Computed values

Formula	Space group	Case	Method	Remark	Lattice thermal conductivity κL along c at 300 K [W/m·K]	experimental value
GeSi2	I4_1/amd, tetragonal	at a pressure of 1 GPa	PBEsol	doubtful: two programs disagree under PBEsol	45.32	-
Ga4HgAs4S	R3m, rhombohedral	-	r2SCAN	doubtful	1.879	-
Al3Ga5P5As3	P3m1, trigonal	-	PBEsol	doubtful	20.28	-
silver gallium ditelluride	I-42d, tetragonal	-	PBEsol	doubtful: two programs disagree under PBEsol	2.667	thermal conductivity 1 W/(m K) (chalcopyrite, 300 K)
alpha-platinic oxide	P6_3mc, hexagonal	biaxially strained by +1% in the (0001) plane	r²SCAN+D3(BJ)	doubtful	4.247	-
stannite HgCu2GeS4	-	-	r2SCAN	doubtful	1.379	-
SnZrS4	P-3m1, trigonal	superlattice with 1/1 periodicity	rev-vdW-DF2	doubtful: two programs disagree under rev-vdW-DF2	1.906	-
CdMgS2	R3m, rhombohedral	-	r2SCAN	doubtful	9.106	-
InAl3AsSb3	R3m	-	PBEsol	doubtful	5.990	-
Al4P2AsSb	P3m1, trigonal	-	PBEsol	doubtful	15.34	-
Ga6PAs5	P-4m2, tetragonal	-	PBEsol	doubtful	21.70	-
HgMgSeTe	R3m, rhombohedral	-	PBEsol	doubtful	1.561	-
Te2As2S	R-3m, rhombohedral	at a pressure of 2 GPa	rev-vdW-DF2	doubtful	1.207	-
GaZn3ScO6	R3m, rhombohedral	-	PBEsol	doubtful	8.445	-
InGa3Sb2As2	R3m	-	PBEsol	doubtful	10.92	-
scheelite-type lead molybdenum oxide	-	-	PBEsol	doubtful: two programs disagree under PBEsol	1.218	thermal conductivity 1.5 W/(m K) (along c)
In2CuAsSe2	I-4m2, tetragonal	-	r2SCAN	doubtful	5.931	-
Cd4SSeTe2	R3m, rhombohedral	-	r2SCAN	doubtful	2.887	-
Al2In3P4Sb	R3m, rhombohedral	-	PBEsol	doubtful	19.84	-
2H-tungsten(IV) telluride	P6_3/mmc, hexagonal	-	rVV10	doubtful: two programs disagree under rVV10	2.479	-
Zn3HgSe3Te	P3m1, trigonal	-	PBEsol	doubtful	1.536	-
Li2KBN2	I4/mmm, tetragonal	-	PBEsol	doubtful: two programs disagree under PBEsol	2.966	-
2H-stannic sulfide	-	-	r²SCAN+D3(BJ)	doubtful: two programs disagree under rVV10	2.236	SnS2 (P-3m1): thermal conductivity 3.45 W/(m K) (nanostructure, 16 nm, in the basal plane, 295 K, microfabricated thermoelectric measurement platform)
CdCN2	I-42d	-	PBEsol	doubtful	2.399	-
Zn2CdSe3	P3m1, trigonal	-	r2SCAN	doubtful	4.492	-
Be2Cs2PAs	P-6m2, hexagonal	-	PBEsol	doubtful: two programs disagree under PBEsol	2.386	-
Ga4HgP4S	R3m, rhombohedral	-	r2SCAN	doubtful	2.328	-
CdMg2O3	P-3m1, trigonal	-	r2SCAN	doubtful	8.459	-
Al2In3As3P2	R3m, rhombohedral	-	r2SCAN	doubtful	11.06	-
zinc silicon nitride	R-3m, rhombohedral	-	r2SCAN	doubtful	6.626	-
SnSi3Ge4	R3m, rhombohedral	-	r2SCAN	doubtful	18.66	-
Ga2InPAs2	I-4m2, tetragonal	-	r2SCAN	doubtful	16.93	-